DFT results

AlInN3Sc in P3m1 / LDA / formation energy: -1.19 eV/atom
AlPt2Ti in P4mm / LDA / formation energy: -0.85 eV/atom
TiTaVC2 in R3m / r²SCAN / formation energy: -0.72 eV/atom
A15 Nb3Sn in Pm-3n / PBEsol / formation energy: -0.22 eV/atom [lab value: NbSn0.3333 (alloy, Pm-3n): formation enthalpy -21.59 kJ/mol (298 K, Knudsen effusion mass spectrometry at high temperature)]
Ca3PbSe4 in Pm-3m / vdW-DF-C09 / formation energy: -1.81 eV/atom
C2K2O6Sr in R-3m / r²SCAN+D3(BJ) (remark: doubtful: it includes the strain energy of another functional's geometry) / formation energy: -2.19 eV/atom
WGe2Ru in Fm-3m / PBEsol / formation energy: 0.13 eV/atom
Al2AsInSb2 in I-4m2 / PBEsol / formation energy: -0.16 eV/atom
CdSSeZn in P3m1 / PET-OMAD-S (machine-learned potential) / formation energy: -0.66 eV/atom
MgSe2Zn in P3m1 / LDA / formation energy: -0.93 eV/atom
As2BGa2Sb in I-4m2 / LDA (remark: doubtful: it includes the strain energy of another functional's geometry) / formation energy: 0.08 eV/atom
HfN2Zr in P-6m2 / r²SCAN / formation energy: -1.88 eV/atom